DFT results

Compound & Symmetry & System & expt. & Functional & Remark & Result \\
\hline
Ti$_2$S & #194 & - & - & r²SCAN & - & second-order elastic constant C$_{33}$ 293.3 GPa; second-order elastic constant C$_{44}$ 98.09 GPa; Poisson's ratio (Hill) 0.271; longitudinal sound speed in the polycrystalline material 7.216 km s⁻¹; polycrystalline transverse sound velocity 4.046 km s⁻¹; elastic Debye temperature θ$_D$ 531.4 K \\
strontium orthovanadate & #166 & +3% biaxial strain in the (0001) plane & unstrained Sr3V2O8 (R-3m): optical gap = 3.75 eV (powder, diffuse reflectance edge) & HSE & - & calculated energy band gap 5.3 eV \\
Sc2InTe & R3m & - & - & PET-OMAD-S (machine-learned potential) & - & enthalpy of formation -0.7 eV/atom \\
Y$_2$Ni$_4$In$_3$ & #164 & - & - & vdW-DF3-opt1 & - & density of states within about 0.2 eV of the Fermi energy 0.648 states/eV per atom \\
Pt$_3$Ni & #194 & at 8 GPa & - & SCAN & - & net magnetization 0.3 μB per atom \\
GaAl5P5Sb & P3m1 & - & - & r²SCAN & - & density 3.058 g cm⁻³; avg. NN distance r$_{NN}$ 2.387 Å; cell length a 3.945 Å; cell length c 19.39 Å; Sb-site bond length averaged over the 4 nearest neighbours 2.566 Å \\
BeLi$_2$GeSe$_4$ & #40 & - & - & GGA-PBEsol & - & enthalpy of formation -0.6 eV/atom \\
SrCu4Sn & F-43m & - & - & GGA-PBEsol & - & longitudinal sound speed in the polycrystalline material 4.266 km s⁻¹; polycrystalline transverse sound velocity 2.219 km s⁻¹; elastic Debye temperature θ$_D$ 292.1 K \\
ScRh$_4$Al$_3$ & #47 & on the lattice of ScRh4Ga3 & - & GGA-PBEsol & - & density of states within about 0.2 eV of the Fermi energy 0.287 states/eV per atom \\
MgCdZn$_5$O$_7$ & #160 & at 10 GPa & - & mBEEF & doubtful: the differences between the cells may be largely numerical noise or rounding & calculated energy band gap 1.0 eV \\
BaAg$_2$ZnSi & #44 & - & - & r²SCAN+SOC & - & volume 23 Å3/atom \\
TiMn$_2$Se$_6$ & #164 & at 4 GPa & - & r²SCAN+rVV10 & - & density of states within about 0.2 eV of the Fermi energy 0.318 states/eV per atom; spin polarisation near the Fermi level 62.25 %; maximum atom-resolved spin moment 3.317 μB \\
Cd$_3$MnS$_3$Se & #38 & -1% biaxial strain in the (001) plane & - & TASK & - & maximum atom-resolved spin moment 4.439 μB \\
Ge$_5$CdSe$_4$Te$_2$ & #25 & - & - & r²SCAN & - & density of states within about 0.4 eV of the Fermi energy 0.323 states/eV per atom \\
CHBr$_3$ & #173 & at 3 GPa & - & optPBE-vdW & doubtful & harmonic mean of the directional hole effective masses 1.043 m₀ \\
MgPbSnTe$_3$ & #156 & - & - & GGA-PBEsol & - & volume 30 Å3/atom \\